Q: What does RPBE give for hexagonal Si₃P₄ (space group #176) (at 2 GPa) (remark: doubtful: the gap is so narrow that the bands may be crossed or inverted)?
A: The calculated lowest direct band-gap energy E_dir is 0.080 eV.

Task: estimate the HSE06@PBE result for trigonal ordered In₀.₇₅Ga₀.₂₅Se₀.₇₅S₀.₂₅ (space group #156).
Answer: calculated electronic band gap 1.1 eV

Task: estimate the DFT-PBE result for orthorhombic In₂PbP₂ (space group #63).
Answer: heat of formation 0.0 eV per atom

Q: What does LDA (VWN) give for orthorhombic CoZrH₃ (space group #63) (spins ferromagnetic) (remark: doubtful)?
A: The magnetic moment per atom is 0.0 μ_B/atom.

Task: estimate the HSE06@PBE result for tetragonal tungstic oxide (space group #129) (-3% biaxial strain in the (110) plane).
Answer: calculated lowest direct band-gap energy E_dir 2.230 eV
In the lab, unstrained WO3 (P21/c) shows a smallest direct gap of 3.5 eV (direct optical gap, photoelectrochemical).

Q: What does PET-OMAD-S (machine-learned potential) give for hexagonal trisodium antimonide (space group #194) (+1.6% biaxial strain in the (0001) plane, other dimensions held) (remark: without LO-TO splitting)?
A: The maximum zone-center phonon frequency (no LO-TO splitting) is 194 cm^-1.

Task: estimate the PBE+U result for Mn3SnP4O16 (space group Pm).
Answer: unit-cell edge length a 4.992 angstrom, lattice constant b 6.074 angstrom, c-axis length 10.03 angstrom and ∠(a, c) of the conventional cell 90.70 degrees

Q: What does DFT-PBEsol give for Sc3BN4 (space group Pm) (at 6 GPa)?
A: The unit-cell edge length a is 4.519 angstrom, the lattice constant b is 3.501 angstrom, the c-axis length is 11.53 angstrom, the volumetric mass density is 3.674 g/cm³, the mean nearest-neighbour distance is 1.826 angstrom and the shortest center-to-vertex distance in the B coordination polyhedron is 1.428 angstrom.

Q: What does r2SCAN+rVV10 give for hexagonal HfNbN₂ (space group #187) (remark: doubtful: it includes the strain energy of another functional's geometry)?
A: The heat of formation is -1.7 eV per atom.

Q: What does DFT-PBE give for a sheet of GeBiSbSe4 (remark: doubtful)?
A: The electron affinity is 5.5 eV.

Task: estimate the revTPSS result for monoclinic HgZnGaBi₂ (space group #10).
Answer: electronic DOS in a window of about ±0.2 eV centered on the Fermi energy 0.439 states/eV per atom

Q: What does vdW-DF-C09 give for hexagonal zirconium mononitride (ZrN) (space group #194)?
A: The calculated electronic band gap is 0.0 eV.
Experimentally, ZrN (Fm-3m) has a band gap of 0 eV (a metal, no gap).

Task: estimate the MACE-MPA-0 (machine-learned potential) result for rhombohedral Fe₅CuSe₆ (space group #148).
Answer: G_VRH 29.73 GPa, E_Hill 75.61 GPa, elastic tensor component C11 99.65 GPa, elastic tensor component C12 40.45 GPa, elastic tensor component C13 30.26 GPa and elastic tensor component C33 96.35 GPa

Q: What does DFT-PBEsol give for tetragonal AuIn (space group #123) (remark: doubtful)?
A: The Fermi velocity averaged over the Fermi surface is 9.529 10⁵ m/s.

Task: estimate the r2SCAN+rVV10 result for trigonal ordered MoS₀.₂₅Se₀.₂₅Te₁.₅ (space group #156) (+0.8% biaxial strain in the (0001) plane) (remark: doubtful: the gap is so narrow that the bands may be crossed or inverted).
Answer: calculated electronic band gap 0.0 eV

Task: estimate the PET-OMAD-S (machine-learned potential) result for tetragonal tungsten digermanide (WGe₂) (space group #139).
Answer: frequency of the lowest Γ-point optical mode (negative values denote imaginary frequencies) 167.1 cm^-1

Task: estimate the DFT (LDA) result for GaAlNP (space group P3m1).
Answer: frequency of the lowest Γ-point optical mode (negative values denote imaginary frequencies) 117.6 cm^-1

Task: estimate the rev-vdW-DF2 result for monoclinic Mg₂CdSn₅Se₈ (space group #6) (+2.4% biaxial strain in the (001) plane).
Answer: strain energy 4.003 meV/atom and average in-plane stress (σxx + σyy)/2 (tensile > 0) 0.962 GPa

Q: What does PBEsol+D3 give for orthorhombic InAl₂N₃ (space group #36) (-1.5% uniaxial strain along [001])?
A: The calculated electronic band gap is 1.7 eV.

Q: What does optB88-vdW give for trigonal WVSeTe₃ (space group #156) (+1.2% biaxial strain in the (0001) plane)?
A: The magnetic moment per atom is 0.2 μ_B/atom.

Q: What does DFT-PBE give for orthorhombic elemental selenium (Se) (space group #55) (at 1 GPa)?
A: The electronic DOS in a window of about ±0.2 eV centered on the Fermi energy is 0.488 states/eV per atom and the Fermi velocity averaged over the Fermi surface is 9.163 10⁵ m/s.

Q: What does DFT-PBEsol give for w-BN (space group P63mc)?
A: The hole eff. mass (directional harmonic avg.) is 0.692 m₀.

Q: What does PET-OMat-S (machine-learned potential) give for orthorhombic PbNi₃S₄ (space group #47)?
A: The bulk modulus is 67 GPa.

Q: What does SCAN give for trigonal MoAlGe (space group #153)?
A: The average volume per atom is 15 A^3/atom.

Q: What does DFT-PBEsol give for monoclinic ordered Ge₀.₇₅Si₀.₂₅ (space group #8)?
A: The unit-cell edge length a is 13.17 angstrom, the lattice constant b is 3.978 angstrom, the c-axis length is 11.23 angstrom, the volumetric mass density is 4.602 g/cm³, the mean nearest-neighbour distance is 2.411 angstrom and the ∠(a, c) of the conventional cell is 115.2 degrees.

Task: estimate the DFT-PBEsol result for hexagonal Cu₃Sn (space group #194).
Answer: electronic DOS in a window of about ±0.2 eV centered on the Fermi energy 0.248 states/eV per atom

Task: estimate the DFT-PBE result for Ta (space group Im-3m).
Answer: bulk modulus 204 GPa
Experiment gives it a bulk modulus of 200 GPa (298 K, isothermal).

Q: What does DFT-PBE give for hexagonal HgNb₂ (space group #194)?
A: The electronic DOS in a window of about ±0.2 eV centered on the Fermi energy is 0.597 states/eV per atom.

Task: estimate the mBJ result for triclinic Li₂NiW₂O₈ (space group #2) (+2% biaxial strain in the (010) plane).
Answer: max. atomic spin moment ms 1.824 Bohr magnetons
In the lab, Li2NiW2O8 (P-1) shows an ordered moment of 1.8 μB (for Ni, at 1.5 K, by neutron diffraction, on a powder).

Task: estimate the PBE+D3(BJ) result for trigonal ordered WTiS₁.₅Se₂.₅ (space group #156).
Answer: volumetric mass density 6.801 g/cm³, mean nearest-neighbour distance 2.476 angstrom, unit-cell edge length a 3.303 angstrom, c-axis length 24.67 angstrom and avg. NN distance at the Ti site (6 neighbors) 2.476 angstrom

Q: What does vdW-DF-cx give for monoclinic Sc₅Al₂P₇ (space group #12) (+2% biaxial strain in the (010) plane)?
A: The electronic DOS in a window of about ±0.4 eV centered on the Fermi energy is 0.167 states/eV per atom, the strain energy is 10.18 meV/atom and the average in-plane stress (σxx + σyy)/2 (tensile > 0) is 4.328 GPa.

Q: What does SevenNet-0 (machine-learned potential) give for orthorhombic ordered LuGaPSb₀.₅As₀.₅ (space group #25)?
A: The average volume per atom is 28 A^3/atom.